First-principles data

formula; space group; method; result; experiment
MoIr; P-6m2; DFT-PBEsol; average volume per atom 15 Å³ per atom; MoIr (Pmma): volume = 14.64 Å³/atom (diffraction)
Fe2AlSi; P4/mmm; DFT-HSE06; density of electronic states g(E) within roughly 0.4 eV on either side of the Fermi level 0.310 states/eV per atom; -
SnPbSeTe; Pmm2; DFT-HSE06; theoretical VBM–CBM gap 0.6 eV; -
Lu3GaN; Pm-3m; DFT-PBEsol; heat of formation -1.1 eV per atom; -
KInH2F4; I422; DFT-HSE06; average volume per atom 15 Å³ per atom; -
Ta4ZrVN6; P-6; DFT-HSE06; theoretical VBM–CBM gap 0.0 eV; -
RbNiAsF6; P3; DFT-r2SCAN; largest atomic spin magnetic moment 1.729 μB; -
Ca2GaSbO6; I4/m; r²SCAN+D3(BJ); heat of formation -2.5 eV per atom; -
Mn3FeCo2Ni2; C222; PBEsol+DMFT; "largest persistent d-electron local moment in the paramagnet 2.174 μB; max. d-shell μ_inst 2.814 μB"; -
TaVO5; P-1; DFT-PBEsol; average volume per atom 11 Å³ per atom; TaVO5 (Pnma): volume = 16.19 Å³/atom (diffraction)
Ag2ZnHfTe4; I-42m; DFT-PBEsol; CBM effective mass 0.50 m_e; -
Fr3CsCuBr3; Amm2; DFT-r2SCAN; average distance from Cs to its 6 nearest neighbors 3.699 Å; -